Compound  Space group  Case  Functional  Remark  Result  experimental value
Cs4Mg2Cd2As3P  Fmm2  -  DFT-PBEsol  -  lowest zone-centre optic mode frequency (negative when imaginary) 53.32 cm-1  -
ordered GaAs0.5Sb0.5  Cm  -  DFT-HSE06  -  computed bandgap energy 0.79 eV  GaAs0.5Sb0.5 (alloy, F-43m): band gap 0.81 eV
Be4NaP3  R-3m  -  PET-OMat-S (machine-learned potential)  without LO-TO splitting  ω_max(Γ) 672 cm-1  -
ordered Ta0.5Nb0.5Ir2Al3  I4/mmm  -  DFT-r2SCAN  -  electronic DOS in a window of about ±0.4 eV centered on the Fermi energy 0.235 states/eV per atom  -
ordered Mg0.25Zn0.75Se0.5Te0.5  P3m1  on the lattice of CdZn3Se2Te2  GW (G0W0 from HSE06)  -  computed smallest direct gap 1.901 eV  -
ordered HfS0.5Se1.5  P-3m1  -  HISS+SOC  -  computed bandgap energy 1.38 eV  HfS0.5Se1.5 (alloy, P-3m1): band gap 1.35 eV (300 K, optical absorption edge)
ordered SrCaMg0.5Cd0.5AsSb  Cm  -  DFT-PBEsol  doubtful  static k value 17.3  -
ClF2Li  P63/mmc  -  DFT (LDA)  -  heat of formation -2.12 eV per atom  -